compound & space group & system & functional & remark & result & measured \\
\hline
cubic Fr$_{2}$KYI$_{6}$ & No. 225 & - & r²SCAN & without LO-TO splitting & highest optical phonon frequency at Γ 166 1/cm & - \\
orthorhombic KNa$_{2}$AuO$_{2}$ & No. 58 & - & WC & - & volume 17.9 Å^3/atom & volume 18.71 Å³/atom (diffraction) \\
hexagonal TaAl & No. 187 & - & PET-OMAD-S (machine-learned potential) & without LO-TO splitting & highest optical phonon frequency at Γ 351 1/cm & - \\
hexagonal LuCuSn & No. 186 & - & MS0 & - & E$_{f}$ -0.64 eV/atom & - \\
triclinic zinc metasilicate (ZnSiO$_{3}$) & No. 2 & - & GGA-PBEsol & - & elastic Debye temperature θ$_{D}$ 393.2 K & - \\
tetragonal Mg$_{4}$Mn$_{4}$Si$_{3}$Ge & No. 107 & ε = +1.5% along [110], all other strain components zero & GGA-PBEsol & not the ground state & mean density of states in a window of roughly ±0.4 eV centred on E$_{F}$ 0.556 states/eV per atom; spin polarisation in the vicinity of the Fermi level -14.26 %; largest on-site spin moment 1.823 μB; energy relative to the unstrained structure 1.762 meV per atom; uniaxial tensile stress (negative in compression) 2.359 GPa & - \\
Ti4NiAu & P4/mmm & - & GGA-PBEsol & - & calculated band-gap energy 0.00 eV & - \\
cubic Ta$_{3}$NbCo$_{4}$Ge$_{4}$ & No. 215 & -0.5% [110] uniaxial strain & HSE12 & - & lowest ω$_{opt}$(Γ) (< 0 if imaginary) 120.7 1/cm & - \\
Al2TeSe4 & I4/m & - & PBEsol+D3(BJ) & - & lowest ω$_{opt}$(Γ) (< 0 if imaginary) 96.54 1/cm; average electronic part of the relative permittivity 10.84; directionally averaged long-wavelength refractive index 3.292; signed birefringence (n$_{ε}$ − n$_{ω}$) -0.780 & - \\
monoclinic hafnium molybdate & No. 15 & biaxially strained by +2% in the (001) plane & PET-OMAD-S (machine-learned potential) & - & energy relative to the unstrained structure 5.732 meV per atom; mean in-plane normal stress in the tension-positive convention 3.442 GPa & - \\
CaF2-type iron disilicide & - & biaxially strained by +1.2% in the (001) plane & GW (G0W0 from PBEsol) & - & calculated band-gap energy 0.00 eV & unstrained FeSi2 (Cmce): band gap 0.87 eV (direct, optical absorption) \\
wolframite-type scandium tantalate & - & +1% [100] uniaxial strain & r²SCAN & - & volume 11.7 Å^3/atom & - \\
triclinic Au$_{4}$Sn$_{2}$Se$_{3}$STe$_{2}$ & No. 1 & - & GGA-PBEsol & - & lowest ω$_{opt}$(Γ) (< 0 if imaginary) 28.36 1/cm & - \\
ScCdNi4 & F-43m & -2% uniaxial strain along [001] & MACE-MPA-0 (machine-learned potential) & - & energy relative to the unstrained structure 2.543 meV per atom; uniaxial tensile stress (negative in compression) -2.971 GPa & - \\
tetragonal V$_{2}$Cr$_{3}$ & No. 139 & biaxially strained by -1% in the (110) plane & HSE & - & mean density of states in a window of roughly ±0.2 eV centred on E$_{F}$ 0.495 states/eV per atom; energy relative to the unstrained structure 1.888 meV per atom; mean in-plane normal stress in the tension-positive convention -1.994 GPa & - \\
Ca2Hg2SiGe & P-6m2 & - & HSE12+SOC & - & lowest ω$_{opt}$(Γ) (< 0 if imaginary) -55.36 1/cm & - \\
cubic CrMo & No. 227 & at the lattice parameters of VMo & GGA-PBEsol & - & magnetic moment per atom 0.00 μB/atom & - \\
cubic CuAl$_{3}$ & No. 223 & - & SOGGA11 & - & mean density of states in a window of roughly ±0.2 eV centred on E$_{F}$ 0.400 states/eV per atom & - \\
tetragonal Cu$_{2}$ZnZrSe$_{4}$ & No. 82 & - & HSE & - & calculated band-gap energy 1.86 eV & - \\
monoclinic BiSbSeTe$_{2}$ & No. 10 & - & r2SCAN0 & - & calculated band-gap energy 1.20 eV & - \\
monoclinic AgCuGa$_{2}$Te$_{3}$S & No. 8 & biaxially strained by +1.5% in the (001) plane & HSE & - & calculated band-gap energy 0.53 eV & - \\
hexagonal ZrNi$_{2}$Sn & No. 194 & - & HSE & - & volume 15.7 Å^3/atom & ZrNi2Sn (Fm-3m): volume 15.38 Å³/atom (diffraction) \\
orthorhombic cobalt monosilicide (CoSi) & No. 62 & biaxially strained by +2.4% in the (001) plane & PBEsol+DMFT & - & maximum PM-phase persistent d-shell moment 0.223 μB; largest instantaneous d-shell magnetic moment 1.349 μB; quasiparticle mass renormalisation 1.487 & - \\
rock-salt scandium nitride & - & biaxially strained by +3% in the (110) plane & HSE & - & calculated band-gap energy 0.82 eV & unstrained ScN (rock salt, Fm-3m): band gap 1.2 eV (ARPES) \\